According to WC, CeRh3B in Pm-3m has a calculated band gap of 0.00 eV. In experiments on CeRh3B (Pm-3m), the band gap is 0 eV (a metal, no gap).
According to GGA-PBEsol, intermetallic Ti$_{2}$WAl$_{2}$ in C2/m has a lowest optical phonon at the zone centre (negative if imaginary) of 129.2 cm⁻¹.
At the PET-OMAD-S (machine-learned potential) level, Nb$_{3}$VO$_{10}$ (niobium vanadium oxide) in P1 ((001)-plane biaxial strain: -0.8%) shows a volume of 11.4 Å³ per atom.
According to LDA, C10H4N2S2 in P-1 has a volume of 11.0 Å³ per atom. As measured, it has a volume of 12.78 Å³/atom (173 K, diffraction).